DFT results

crystal, space group, system, method, remark, result, experiment
HfNi₆Ge₄Si₂, P6/mmm, -, DFT (PBE), -, volume 13 Å3/atom, -
In₃Al₂As₅, R3m, -, DFT (r2SCAN), -, electron band mass 0.06 m0, -
NbP, I4₁md, "+1% biaxial strain in (001), no Poisson relaxation", DFT (PBEsol), -, ΔE vs. the undeformed cell 4.403 meV atom⁻¹; average of the two in-plane principal stresses (tension taken as positive) 4.869 GPa, -
NiPdSi₂, P2₁, (100) in-plane biaxial strain of +4.5%, LAK, -, DOS near E_F (about ±0.2 eV) 0.218 states/eV per atom, -
Li₂PdH₄, I4/mmm, "+3% biaxial strain in (001), no Poisson relaxation", DFT (PBEsol), -, ΔE vs. the undeformed cell 4.052 meV atom⁻¹; average of the two in-plane principal stresses (tension taken as positive) 2.573 GPa, -
ZrScInC, P6̄m2, (101̄0) in-plane biaxial strain of -3%, DFT (PBEsol), -, calculated E_gap 0.0 eV, -
TiSi2O6, C222, -0.75% biaxial strain in the (001) plane, DFT (PBEsol), -, hole effective mass (harmonic mean over directions) 2.026 m0; ΔE vs. the undeformed cell 0.753 meV atom⁻¹; average of the two in-plane principal stresses (tension taken as positive) -0.816 GPa, -
Zr₄CN₃, Pmmm, -, DFT (PBE), -, DOS near E_F (about ±0.2 eV) 0.314 states/eV per atom, -
HfTiSi₄, Amm2, -, WC, -, DOS near E_F (about ±0.2 eV) 0.239 states/eV per atom, -
Pb2SbI, P4/mmm, -, DFT (PBE), -, heat of formation -0.2 eV atom⁻¹, -
YLuSi2O7, C2, -, SevenNet-0 (machine-learned potential), -, volume 13 Å3/atom, -
GeSi₃C₆, Cm, (010) in-plane biaxial strain of +1.2%, DFT (PBE), -, DOS near E_F (about ±0.2 eV) 0.167 states/eV per atom; ΔE vs. the undeformed cell 2.013 meV atom⁻¹; average of the two in-plane principal stresses (tension taken as positive) 4.267 GPa, -
ZrS2, P42/nmc, -, GW (G0W0 from PBE), -, calculated lowest direct band-gap energy E_dir 1.644 eV, -
MgSiAs2, Pna21, -, SevenNet-l3i5 (machine-learned potential), -, K_0 58 GPa, -
Sn6S5Se, Amm2, at 1 GPa, DFT (PBEsol), -, a-axis length 12.14 Å; lattice constant b 4.045 Å; c lattice constant 11.22 Å; mass per unit volume 5.732 g cm⁻³; mean NN distance 2.611 Å; shortest Se–neighbor distance in the first coordination shell 2.724 Å, -
Cu₂ZnZrS₄, I4̄2m, -, PET-OMAD-S (machine-learned potential), -, polycrystalline shear modulus in the Voigt-Reuss-Hill approximation 18.68 GPa; Hill-averaged Young's modulus 52.09 GPa; elastic stiffness coefficient c11 102.2 GPa; elastic stiffness coefficient c12 78.34 GPa; elastic stiffness coefficient c13 72.54 GPa; elastic stiffness coefficient c33 92.15 GPa, -
NaLi2CuTiSe4, P-42m, at 4 GPa, DFT (PBE), -, a-axis length 6.026 Å; c lattice constant 5.571 Å; mass per unit volume 3.810 g cm⁻³; mean NN distance 2.450 Å; shortest Li–neighbor distance in the first coordination shell 2.522 Å; longest Li bond length in the first coordination shell 2.522 Å, -
Ba₂PbTiO₆, P4/mmm, -, DFT (PBEsol), -, volume 14 Å3/atom, -
Ag₂AlInTe₄, I4̄, (001) in-plane biaxial strain of -1.6%, HSE06@PBE, -, calculated lowest direct band-gap energy E_dir 1.429 eV, -
Cd₂ZnTe₃, P3m1, -, DFT (PBE), -, volume 34 Å3/atom, -
4H-Ge, -, initial space group P63/mmc, DFT (PBE), -, calculated E_gap 0.0 eV, -
Ga₃AlP₂Bi₂, Amm2, -, DFT (PBE), doubtful, polycrystalline shear modulus in the Voigt-Reuss-Hill approximation 27.35 GPa; Hill-averaged Young's modulus 69.60 GPa; VRH Poisson's ratio 0.273; polycrystalline longitudinal sound velocity 3.951 km s⁻¹; transverse acoustic velocity v_T in polycrystalline form 2.210 km s⁻¹; θ_D from elastic constants 245.5 K, -
Cd4S3Se, R3m, "+2% biaxial strain in the (0001) plane, other dimensions held", DFT (PBE), -, mean NN distance 2.607 Å; shortest S–neighbor distance in the first coordination shell 2.589 Å; longest S bond length in the first coordination shell 2.623 Å, -
Cu3Zn2S5, I4/mmm, -, DFT-LDA, -, volume 14 Å3/atom, -
PbFCl-type SrFCl, -, +3% [100] uniaxial strain, DFT (PBEsol), -, lowest optical phonon frequency at Γ (imaginary shown as negative) 101.5 cm⁻¹; average high-frequency dielectric constant 2.975; direction-averaged n(0) 1.725, "unstrained SrFCl (tetragonal, P4/nmm): refractive index = 1.651 (at 589 nm, in the basal plane); unstrained SrFCl (P4/nmm): electronic permittivity = 2.71 (in the basal plane)"
TaNb5N6, Pmm2, -, DFT (PBEsol), -, volume 11 Å3/atom, -
Al₆P₅As, P4̄m2, -, DFT (PBEsol), -, lowest optical phonon frequency at Γ (imaginary shown as negative) 76.46 cm⁻¹; average high-frequency dielectric constant 8.518, -
w-AlN, -, -0.8% [0001] uniaxial strain, DFT (r2SCAN), -, volume 10 Å3/atom, unstrained AlN (P63mc): volume = 10.43 Å³/atom (diffraction)
NbTi₃C₄, R3̄m, (0001) in-plane biaxial strain of +2%, DFT (PBE), -, calculated E_gap 0.0 eV, -
AlGa₂P₃, I4̄m2, (001) in-plane biaxial strain of +3%, DFT (PBEsol), doubtful, average high-frequency dielectric constant 10.12; direction-averaged n(0) 3.181, -
WMo3S8, Pmm2, -0.75% biaxial strain in the (010) plane, GFN1-xTB (tight binding), doubtful: it relaxed to a cell whose proportions differ from the given one's by over 8%, electron band mass 0.86 m0, -
LiAuI₄, P2₁/c, -, HSE06@PBE, -, calculated E_gap 0.9 eV, -